Calculated properties

When Ba2SrCaO4 (space group P2/m) (+1.8% shear strain between [100] and [010]) is calculated with MACE-MPA-0+D3(BJ) (machine-learned potential), the energy relative to the unstrained cell is 0.856 meV/atom and the shear stress is 0.836 GPa.
When LiLa2NbO6 (space group P21/c) is calculated with r2SCANh, the calculated band gap is 4.90 eV.
When ScSb (Fm-3m) at ambient pressure is measured, the volume is 25.05 Å³/atom (diffraction). When ScSb (scandium antimonide) (space group P63/mmc) (at 2 GPa) is calculated with PET-OMat-S (machine-learned potential), the volume is 25.4 Å³ per atom.
We ran MGGAC on BaSr2CaTe4 (space group P2/m) (+0.5% biaxial strain in the (100) plane) and found that its calculated smallest direct gap is 2.452 eV.
We ran DFT-r2SCAN on Be4ZrTi (space group Immm) (-0.5% biaxial strain in the (001) plane) and found that its longest distance from Ti to its first shell of neighbours is 3.051 Å and its strain normal to the (001) plane is 0.233 %.
When Ga2STe2 (space group Imm2) is calculated with DFT-PBEsol (remark: without LO-TO splitting), the highest zone-center phonon frequency is 369 cm⁻¹.
We ran PET-MAD-S 1.6 (machine-learned potential) on K2HSCl (space group P21/m) (remark: without LO-TO splitting) and found that its highest zone-center phonon frequency is 2632 cm⁻¹.
We ran DFT-r2SCAN on MnGaSn (space group I4mm) (+1% biaxial strain in the (001) plane) and found that its volume is 18.7 Å³ per atom.
When Cd5S2SeTe2 (space group R3m) is calculated with DFT-HSE06, the volume is 29.9 Å³ per atom.
We ran r2SCAN+SOC on Ge2Si (space group I4/mcm) and found that its density of states within about 0.2 eV of the Fermi level is 0.361 states/eV per atom.
We ran DFT-PBEsol on InAl3Ga3P4Sb3 (space group Cm) and found that its volume is 24.2 Å³ per atom.
When LaHgS2 (space group Pmma) is calculated with MACE-MPA-0 (machine-learned potential), the lowest optical phonon at the zone centre (negative if imaginary) is -114.3 cm⁻¹.
When KLi2As (space group R3m) (on the lattice of KLi2P) is calculated with DFT-HSE06, the calculated smallest direct gap is 0.854 eV.
We ran DFT-r2SCAN on Mg2GaSi (space group Amm2) (-0.75% uniaxial strain along [100]) (remark: without LO-TO splitting) and found that its highest zone-center phonon frequency is 348 cm⁻¹.
We ran DFT-r2SCAN on SrMg2PAs (space group P3m1) and found that its density is 3.340 g/cm³, its mean distance to the nearest neighbour is 2.736 Å, its lattice constant a is 4.352 Å, its lattice constant c is 7.339 Å and its mean distance from the Sr site to its 6 nearest neighbours is 3.176 Å.
When SrCu5 (space group F-43m) is calculated with DFT-r2SCAN, the density is 7.352 g/cm³, the mean distance to the nearest neighbour is 2.649 Å, the lattice constant a is 7.155 Å and the mean distance from the Cu site to its first shell of neighbours is 2.716 Å.
When Mg2ZnAs2 (space group P3m1) is calculated with HSE12s, the calculated smallest direct gap is 1.526 eV.
When RuO4 (ruthenium(VIII) oxide) (space group I-42m) (at 6 GPa) is calculated with HSE06+D3 (remark: without LO-TO splitting), the highest zone-center phonon frequency is 1018 cm⁻¹.
We ran r2SCAN0 on Pb4GeSe2Te3 (space group R3m) (on the lattice of Pb4SnSe2Te3) and found that its calculated smallest direct gap is 1.683 eV.
We ran sX-LDA on BaTeI (space group Immm) and found that its calculated band gap is 1.26 eV.
We ran DFT-PBEsol on MgLiCuZn (space group F-43m) (remark: without LO-TO splitting) and found that its highest zone-center phonon frequency is 359 cm⁻¹.
When V5Ir (space group Cmmm) is calculated with DFT-HSE06, the volume is 13.0 Å³ per atom.
When Ac4SeS3Br4 (space group I-42m) is calculated with DFT-PBEsol, the bulk modulus is 49 GPa.
We ran PET-MAD-S 1.6 (machine-learned potential) on Be2Zn4S2Te3Se (space group C2) and found that its bulk modulus is 61 GPa.
When RuRhPtAl3 (space group Amm2) (-1.5% biaxial strain in the (001) plane) is calculated with HSE12, the volume is 13.1 Å³ per atom.
We ran DFT-PBEsol on YCuSTe (space group R-3m) and found that its calculated band gap is 1.03 eV.
We ran r2SCAN-L on Cu2HgGeS2Te2 (space group Fmm2) and found that its formation energy is -0.20 eV per atom.
We ran DFT-PBEsol on Ga2SSe2 (space group Cm) and found that its transverse speed of sound in a polycrystal is 2.132 km/s and its elastic Debye temperature is 246.6 K.
When Al2NP (space group Pmm2) is calculated with MACE-MPA-0 (machine-learned potential), the volume is 14.8 Å³ per atom.
When SrNi2Al9 (space group P6/mmm) is calculated with DFT-HSE06, the density of states within about 0.4 eV of the Fermi level is 0.289 states/eV per atom.
We ran HISS on Ca2MgVO4 (space group Cmmm) (remark: not the ground state) and found that its highest zone-centre vibration of the computed cell is 592.2 cm⁻¹, its largest spin moment on one atom is 2.535 μB and its energy of mixing from Mg3VO4 and Ca3VO4 in the Cmmm structure is 104.8 meV/atom.
When ZrSn2Se6 (space group R-3) is calculated with vdW-DF-cx, the density of states within about 0.2 eV of the Fermi level is 0.332 states/eV per atom.